{"formula": "aluminum antimonide", "case": "+1.5% isotropic strain within the (110) plane", "measured": "unstrained AlSb (F-43m): smallest direct gap = 2.22 eV (300 K, optical)", "xc": "GGA-PBE", "calculated minimum direct energy gap [eV]": 0.978}
{"formula": "BaSrCa2Ti4O12", "sg": "I4/mmm", "case": "+3% biaxial strain in the (001) plane", "xc": "PBE0+D3(BJ)-ATM", "calculated minimum direct energy gap [eV]": 3.972}
{"formula": "In₃BN₄", "sg": "Pm, no. 6", "xc": "GW (G0W0 from PBE)", "calculated minimum direct energy gap [eV]": 0.590}
{"formula": "WMoS3Se", "sg": "P3m1", "case": "+4.5% shear strain between [1-100] and [11-20]", "xc": "PBE+D3(BJ)", "calculated minimum direct energy gap [eV]": 1.663}
{"formula": "GaAlO3", "sg": "R3c", "case": "+2.4% biaxial strain in the (0001) plane", "measured": "GaAlO3 (alloy, R-3c): band gap = 6.45 eV (film, XPS energy-loss onset)", "xc": "PBE0@PBE", "calculated minimum direct energy gap [eV]": 5.870}
{"formula": "germanium difluoride", "sg": "P2₁2₁2₁, no. 19", "case": "-1% isotropic strain within the (100) plane", "xc": "HSE06@PBE", "calculated minimum direct energy gap [eV]": 5.605}
{"formula": "In5P4As", "sg": "R3m", "case": "+6.75% shear strain between [0001] and [1-100]", "xc": "LAK", "calculated minimum direct energy gap [eV]": 0.841}
{"formula": "ordered CsSn₂Cl₂.₅Br₂.₅", "sg": "Cm, no. 8", "case": "uniaxial [100] strain of -2.4%", "xc": "HSE06@PBE", "calculated minimum direct energy gap [eV]": 3.787}
{"formula": "KLaHf₂O₆", "sg": "Fm3̄m, no. 225", "xc": "HSE06@PBE", "remark": "doubtful", "calculated minimum direct energy gap [eV]": 6.327}
{"formula": "ordered Ge₀.₂₅Sn₀.₇₅O₂", "sg": "Immm, no. 71", "xc": "HSE", "calculated minimum direct energy gap [eV]": 2.821}
{"formula": "3R β-CuCNS", "sg": "R3m", "measured": "CuCNS (rhombohedral beta-CuCNS, R3m): smallest direct gap = 3.84 eV (film, UV-vis absorption)", "xc": "PBE+D3", "calculated minimum direct energy gap [eV]": 2.477}
{"formula": "ordered Ge₀.₅Sn₀.₅O", "sg": "P4mm, no. 99", "xc": "HSEsol", "calculated minimum direct energy gap [eV]": 2.439}